Calculated properties

Q: What does HSE06@PBE give for a sheet of SnGeSb4Te8 (C2/m) (2 layers)?
A: The computed smallest direct gap is 0.687 eV.

Q: What does DFT-LDA give for the (001) surface of calcium vanadium oxide CaV2O6 (#15) (slab thickness = 11.1 Å)?
A: The computed smallest direct gap is 2.596 eV.

Task: estimate the HISS result for a thin film exposing the (11-20) face of strontium bismuth oxide SrBiO3 (about 12 Å thick, orientation given in the ordered crystal's axes, with sulfur in place of the outermost oxygen).
Answer: computed smallest direct gap 2.287 eV

Task: estimate the HSE06 hybrid DFT result for the (10-11) surface of magnesium lead fluoride Mg2PbF6 (#162) (slab thickness = 10.3 Å).
Answer: computed smallest direct gap 6.385 eV

Task: estimate the HISS result for a (110)-oriented Ba2CdAsBi surface (#36) (slab thickness = 9.1 Å).
Answer: computed smallest direct gap 1.068 eV

Task: estimate the HSE06 hybrid DFT result for Mg3BN3 (#176).
Answer: computed smallest direct gap 3.811 eV

Task: estimate the HSE06 hybrid DFT result for the (11-20) surface of potassium copper selenide KCuSe (#194) (slab thickness = 6.2 Å).
Answer: computed smallest direct gap 2.623 eV

Q: What does HSE06+D3 give for a two-dimensional crystal of ordered Hf0.5Zr0.5SSe (#8) (1L)?
A: The computed smallest direct gap is 1.575 eV.

Task: estimate the rMS-RPBEl result for a (100)-oriented BaH2TeO2F4 surface (#31) (slab thickness = 4.1 Å).
Answer: computed smallest direct gap 5.418 eV
Measurements on bulk BaH2TeO2F4 (Pmn21) find an optical gap of 5.9 eV.

Q: What does HSE06+D3(BJ) give for Pd2GeO6 (#12)?
A: The computed smallest direct gap is 3.222 eV and the hole mass (harmonic mean over directions) is 2.322 m_e.

Task: estimate the BLYP result for a (010)-oriented Ca2SiS4 surface (#70) (slab thickness = 11.9 Å).
Answer: computed smallest direct gap 2.656 eV

Task: estimate the HSE06 hybrid DFT result for the lutetium niobium oxide LuNbO4 (#12).
Answer: computed smallest direct gap 5.449 eV

Task: estimate the DFT (PBEsol) result for the (11-20) surface of thorium copper phosphide ThCu2P2 (#164) (slab thickness = 5.9 Å) (remark: doubtful: the gap is so narrow that the bands may be crossed or inverted).
Answer: computed smallest direct gap 0.251 eV

Task: estimate the sX-LDA result for a (11-20)-oriented ordered Cs1.5Rb0.5KSb surface (#156) (slab thickness = 12.3 Å) (remark: doubtful).
Answer: computed smallest direct gap 0.297 eV

Q: What does HSEsol give for the (100) surface of Ba2Ca2SbBiS (I4mm) (10.4 Å film)?
A: The computed smallest direct gap is 1.329 eV.

Task: estimate the HSE06 hybrid DFT result for the (010) surface of BaN6 (P21/m) (4.3 Å film).
Answer: computed smallest direct gap 4.784 eV

Task: estimate the r²SCAN+D3(BJ) result for a two-dimensional crystal of ordered HfS1.75Se0.25 (#8) (1L).
Answer: computed smallest direct gap 1.454 eV

Q: What does r²SCAN+rVV10 give for the (010) surface of calcium tin selenide CaSn2Se3 (#12) (slab thickness = 12.7 Å)?
A: The computed smallest direct gap is 0.773 eV.

Q: What does HISS give for ordered MoSe0.5Te1.5 (#8)?
A: The computed smallest direct gap is 1.457 eV and the hole mass (harmonic mean over directions) is 1.117 m_e.

Task: estimate the HSE06 hybrid DFT result for the magnesium cadmium nitride Mg2CdN2 (#139) (remark: doubtful).
Answer: computed smallest direct gap 0.627 eV

Task: estimate the LAK result for the lithium calcium iodide Li2CaI4 (#12).
Answer: computed smallest direct gap 4.555 eV

Q: What does HSE06 hybrid DFT give for a (100)-oriented AcLi2BS4 surface (#121) (slab thickness = 15.8 Å)?
A: The computed smallest direct gap is 2.812 eV.

Q: What does HSE06 hybrid DFT give for the (001) surface of silver sulfide Ag2S (#19) (slab thickness = 10.6 Å)?
A: The computed smallest direct gap is 0.935 eV.
In experiments on bulk Ag2S (P21/c), the band gap is 1.14 eV.

Task: estimate the HSE06+D3(BJ) result for Te2SeO7 (Pmn21).
Answer: computed smallest direct gap 4.692 eV and hole mass (harmonic mean over directions) 1.562 m_e

Task: estimate the HISS result for the (110) surface of tin zirconium selenide Sn2Zr3Se8 (#12) (slab thickness = 13.3 Å).
Answer: computed smallest direct gap 1.563 eV

Q: What does HSE06 hybrid DFT give for the (100) surface of magnesium silver gallium selenide Mg2AgGaSe4 (#121) (slab thickness = 11.9 Å)?
A: The computed smallest direct gap is 2.020 eV.

Q: What does HSE06+D3(BJ) give for a two-dimensional crystal of platinum sulfide PtS2 (#186) (1L)?
A: The computed smallest direct gap is 2.869 eV.

Task: estimate the HSE06 hybrid DFT result for KGeH3 (#11).
Answer: computed smallest direct gap 3.230 eV and hole mass (harmonic mean over directions) 1.034 m_e

Q: What does DFT (PBEsol) give for the (110) surface of Cs2SiH6 (Fm-3m) (11.8 Å film)?
A: The computed smallest direct gap is 2.306 eV.

Q: What does HSEsol give for the (11-20) surface of magnesium beryllium phosphide MgBe2P2 (#164) (slab thickness = 9.1 Å)?
A: The computed smallest direct gap is 1.772 eV.

Task: estimate the GLLB-SC result for CaC4O4 (#141).
Answer: computed smallest direct gap 6.663 eV

Task: estimate the HSE06 hybrid DFT result for a (11-20)-oriented Pb4MgS2Se3 surface (#160) (slab thickness = 6.2 Å) (remark: doubtful: the cells may differ in a second way, such as a distortion that only some of them made, so their differences needn't come from the stated change).
Answer: computed smallest direct gap 1.213 eV